Calculated properties

crystal	space group	method	elastic shear modulus [GPa]	Young modulus [GPa]	observed
ordered In0.5Ga0.5N	C222, No. 21	r2SCAN	77	200	-
Pt8 Sb1 Si7 Ti8	F-43m, No. 216	PBEsol	70	185	-
epsilon-Cu3Sn	Pmmn, No. 59	r²SCAN+rVV10	48	128	shear modulus = 41.69 GPa (293 K, from Young's modulus and Poisson's ratio measured in compression), Young's modulus = 108.3 GPa (293 K, static compression test)
Cr1 Ga1 Mo2 O8	Immm, No. 71	r²SCAN+U	118	304	-
In1 O4 Sb1	P4/m, No. 83	PBEsol	29	78	-
Fe2 Pt1	Cmmm, No. 65	r2SCAN	56	153	-
P1 S1 Sc2	R-3m, No. 166	r2SCAN	71	173	-
Li1 Mg1 Sc1 Te3	P6322, No. 182	r²SCAN+rVV10	31	78	-
Ag1 K1 Mg1 Te2	I-4m2, No. 119	r²SCAN+rVV10	9	25	-
Be2 H1 N2 O2 Re1	Pmn21, No. 31	r²SCAN+rVV10	113	286	-
In1 K1 Mo3 O8	P63mc, No. 186	r2SCAN	31	78	-
S1 Zn1	Pa-3, No. 205	r2SCAN	42	107	S1 Zn1 (phase not stated): Young's modulus = 74.5 GPa; S1 Zn1 (sphalerite, F-43m): shear modulus = 31.5 GPa (298 K, isotropic average)